DFT results

PBE run on Pb₂GeSe₃ (P3̄m1, no. 164), +0.5% biaxial strain in the (10-10) plane finished: volume per atom = 28 Å³ per atom
PBE+D3(BJ) run on MoWP₂Br₂ (P6̄m2, no. 187), at 2 GPa finished: volume per atom = 17 Å³ per atom
PBEsol run on Ti₃GeO₈ (C2, no. 5) finished: volume per atom = 23 Å³ per atom
PBEsol run on ideal β-cristobalite germanium dioxide finished: volume per atom = 21 Å³ per atom [measured: GeO2 (P42/mnm): volume 9.20 Å³/atom (diffraction)]